DFT results

We ran AM05 on BaZnGa [#194] (using the SrZnGa cell parameters) and found that its average DOS within approximately ±0.2 eV of the Fermi level is 0.983 states/eV per atom.
We ran BEEF-vdW on ScHf3N2S2 [#156] and found that its average DOS within approximately ±0.2 eV of the Fermi level is 0.379 states/eV per atom.
When CdHg4Se3Te2 [#8] is calculated with SG4, the formation enthalpy is -0.20 eV/atom.
When Nb3Co2In3 [#189] is calculated with DFT-LDA, the average DOS within approximately ±0.2 eV of the Fermi level is 0.817 states/eV per atom, the spin polarization near the Fermi level is -6.33 % and the maximum atom-resolved spin moment is 0.535 μ_B.
Experimentally, MgTe (P63mc) at ambient pressure has a volume of 33.00 Å³/atom (diffraction). We ran DFT (PBEsol) on MgTe (magnesium telluride) [#160] (P = 2 GPa) and found that its cell volume per atom is 31.8 Å^3/atom.
When TiRuNiAl [#216] is calculated with DFT (PBEsol), the bulk modulus is 203 GPa.
When YSc2Pd3 [#123] is calculated with PET-OMat-S (machine-learned potential) (remark: without LO-TO splitting), the highest optical phonon frequency at Γ is 231 1/cm.
As measured, unstrained SnSe2 (P-3m1) has a volume of 25.64 Å³/atom (diffraction). When 1T-SnSe2 [P-3m1] (-1.5% biaxial strain in the (0001) plane) is calculated with r2SCAN+rVV10, the cell volume per atom is 25.9 Å^3/atom.
We ran r2SCAN meta-GGA on KHIBr [P63mc] and found that its reciprocal of the direction-averaged inverse hole effective mass is 2.345 m₀, its highest Γ-point phonon frequency of the simulation cell is 1438 1/cm and its mixing energy relative to KHBr2 and KHI2 in the P63/mmc structure is 2.077 meV atom⁻¹.
We ran HSE06 hybrid DFT on CsK2LaI6 [#146] and found that its formation enthalpy is -1.77 eV/atom.
When MgZnS2 [P-4m2] is calculated with r2SCAN meta-GGA, the total energy with respect to the R3m structure is -2.72 meV atom⁻¹.
When Cs2Na2MgZnO4 [C2] is calculated with DFT (PBEsol), the G_Hill is 20.82 GPa, the VRH Young's modulus is 55.36 GPa, the highest Γ-point phonon frequency of the simulation cell is 525.0 1/cm, the mixing energy relative to CsNaZnO2 and CsNaMgO2 in the C2/c structure is -2.659 meV atom⁻¹, the ν (Hill average) is 0.330 and the longitudinal sound velocity vl (polycrystalline) is 4.176 km s⁻¹.
We ran r2SCAN meta-GGA on MgRh2Al [#123] and found that its formation enthalpy is -0.89 eV/atom.
When SrFeCoSi2 [I-4m2] (+2.25% biaxial strain in the (001) plane) is calculated with MS-B86bl, the cell volume per atom is 17.3 Å^3/atom.
We ran PET-OMat-S (machine-learned potential) on BaAs2 [#15] and found that its wavenumber of the lowest-lying optical phonon at the Brillouin zone centre (negative if imaginary) is 43.77 1/cm.
We ran PET-MAD-S 1.6 (machine-learned potential) on SrGa3Si [#107] and found that its formation enthalpy is -0.38 eV/atom.
We ran HSE06 hybrid DFT on Al3Ru2 [P-3m1] and found that its formation enthalpy is -0.57 eV/atom.
We ran optB88-vdW on MoSiGe [P3212] and found that its cell volume per atom is 14.6 Å^3/atom.
We ran r2SCAN+rVV10 on Pb2Sc2STe4 [R3m] (remark: without LO-TO splitting) and found that its highest optical phonon frequency at Γ is 246 1/cm.
We ran rMS-RPBEl on YHfN [#187] and found that its cell volume per atom is 17.6 Å^3/atom.
When Cd2Zr2Zn [#139] (using the Mg2Zr2Zn cell parameters) is calculated with r2SCAN meta-GGA, the ρ(300 K) is 33.9 uOhm cm.
We ran MS2 on LaSiGe [#191] and found that its cell volume per atom is 22.3 Å^3/atom.
We ran r2SCANh on K2ScF5 [#123] and found that its computed bandgap is 8.27 eV.
We ran DFT (PBEsol) on Zr2Ti2CoIrSi4 [#21] and found that its longitudinal sound velocity vl (polycrystalline) is 6.018 km s⁻¹, its polycrystalline shear wave velocity is 2.981 km s⁻¹ and its θD^el is 401.0 K.
In the lab, Mn3B4 (Immm) shows a volume of 8.24 Å³/atom (diffraction). When Mn3B4 [#71] is calculated with r2SCAN meta-GGA, the cell volume per atom is 8.1 Å^3/atom.
When SrAl2Te4 [#97] (biaxial ε∥ = -0.75%, (001) plane) is calculated with r2SCAN meta-GGA, the static k value is 11.1.
When B7NAs6 [#119] is calculated with GW (G₀W₀@r2SCAN), the computed smallest valence-to-conduction band gap at the same k-point is 0.971 eV.
When In2PAs [P21/m] is calculated with GAM (remark: without LO-TO splitting), the highest optical phonon frequency at Γ is 355 1/cm.
When stannite-type copper zinc tin sulfide is calculated with AM05 (remark: doubtful: the gap is so narrow that the bands may be crossed or inverted), the computed smallest valence-to-conduction band gap at the same k-point is 0.135 eV.
When Ru4CuAl5 [#123] is calculated with r2SCAN meta-GGA, the unit-cell edge length a is 3.010 Å, the lattice parameter c is 14.58 Å, the density ρ is 7.574 g/cm3 and the average distance from each atom to its closest neighbor is 2.557 Å.
When K2ThSnSeS3 [Pm] is calculated with PET-OMat-S (machine-learned potential), the cell volume per atom is 29.5 Å^3/atom.
When Pb2SeTe [R-3m] (-3% biaxial strain in the (0001) plane) is calculated with CHGNet 0.3.0 (machine-learned potential) (remark: without LO-TO splitting), the highest optical phonon frequency at Γ is 108 1/cm.